First-principles data

* In2Ga2Se3Te in P3m1: PBE+D3(BJ) bulk modulus K 28 GPa
* zinc blende magnesium selenide in F-43m: MACE-MPA-0 (machine-learned potential) bulk modulus K 50 GPa [measured: MgSe (Fm-3m): bulk modulus 62.8 GPa (powder, energy-dispersive X-ray diffraction under pressure)]
* simple cubic Bi in Pm-3m: AM05 bulk modulus K 51 GPa [measured: Bi (R-3m): bulk modulus 31.3 GPa (293 K)]
* hexagonal zirconium mononitride (ZrN) in P63/mmc: r2SCAN bulk modulus K 239 GPa [measured: ZrN (Fm-3m): bulk modulus 248 GPa]
* trigonal AlBN2 in P3m1: PBE bulk modulus K 242 GPa
* monoclinic TaPO in P21/c: MACE-MPA-0 (machine-learned potential) bulk modulus K 115 GPa
* Ga3Al2InN3P3 in P31m: PET-MAD-S 1.6 (machine-learned potential) bulk modulus K 116 GPa
* CsScMo2O8 in P-3m1: PBE bulk modulus K 23 GPa
* cubic zirconium orthosilicate (ZrSiO4) in F-43m: PBEsol bulk modulus K 107 GPa [measured: ZrSiO4 (phase not stated): bulk modulus 228 GPa]
* InGaS3 in R32: MACE-MPA-0 (machine-learned potential) bulk modulus K 80 GPa
* hexagonal molybdenum diboride (MoB2) in P63/mmc: PET-OMat-S (machine-learned potential) bulk modulus K 308 GPa [measured: MoB2 (R-3m): bulk modulus 314 GPa (powder, synchrotron XRD in diamond anvil cell to 24.1 GPa)]
* rhombohedral LiCdO2 in R-3m: SevenNet-l3i5 (machine-learned potential) bulk modulus K 74 GPa